DFT results

## GdIr3Pt2 in P6/mmm
HSE06 hybrid DFT results
average DOS within approximately ±0.2 eV of the Fermi level: 0.528 states/eV per atom
spin polarisation near the Fermi level: 4.09 %
GH: 108.9 GPa
aggregate Young's modulus Y (VRH): 283.9 GPa
elastic stiffness constant C11: 362.9 GPa
elastic stiffness constant C12: 188.7 GPa

## R-Nb₂O₅
r2SCAN meta-GGA results
remark: without LO-TO splitting
top zone-centre optical mode: 826 cm-1
expt.: highest zone-centre phonon = 995 cm⁻¹ (N, 298 K)

## PtAuNi₂Si₂ in P3m1
r2SCAN meta-GGA results
out-of-plane (c-axis) ρλ product: 15.19 10⁻¹⁶ Ω m²

## BeNa₂I₃Br in Cm
DFT (PBEsol) results
calculated minimum vertical band gap: 3.799 eV

## PdPt₃ in I4/mmm
DFT (PBEsol) results
V/N: 14.9 Å^3/atom

## TaNi₂Al₃ in P4/mmm
PET-OMat-S (machine-learned potential) results
GH: 75.20 GPa
aggregate Young's modulus Y (VRH): 194.8 GPa
elastic stiffness constant C11: 245.2 GPa
elastic stiffness constant C12: 95.45 GPa
elastic stiffness constant C13: 138.9 GPa
elastic stiffness constant C33: 192.7 GPa

## PbHgS₂ in P3m1
DFT (PBEsol) results
electron effective mass m*: 0.15 mₑ

## Cs₂NaYCl₆ in Fm-3m
r2SCAN meta-GGA results
V/N: 30.9 Å^3/atom
expt.: volume = 30.97 Å³/atom (diffraction)

## HfPt2O6 in P-31m
DFT (PBEsol) results
lowest optical phonon frequency at Γ (imaginary shown as negative): 153.3 cm-1
direction-averaged optical dielectric constant: 7.981
n_avg (long-wavelength limit, mean over directions): 2.825
birefringence n∥ − n⊥ relative to the optic axis: -0.328

## WMo₂S₄Te₂ in Cm
r²SCAN+D3(BJ) results
εs: 13.5

## Hf₆Mo₂WPd₃ in Cmmm
r2SCAN meta-GGA results
W–neighbour distance averaged over the 8 closest atoms: 2.838 Å

## Mg2Zn2S3Se in P3m1
HSE12s results
V/N: 22.1 Å^3/atom

## rock salt CrN
r2SCAN meta-GGA results
remark: doubtful
largest atomic spin magnetic moment: 2.490 μB
expt.: ordered moment = 2.4 μB (for Cr, in the orthorhombic phase below the Néel point, by neutron diffraction)

## LaMn₂AlGaC in P4mm
DFT (PBEsol) results
V/N: 14.6 Å^3/atom

## ordered In₀.₅Ga₀.₅S₀.₅Se₀.₅ in C2/m
r²SCAN+rVV10 results
remark: without LO-TO splitting
top zone-centre optical mode: 314 cm-1

## CoNiTe₂O₂ in P4mm, biaxially strained by -1.2% in the (001) plane
LDA+U results
total magnetic moment per atom: 0.57 μB/atom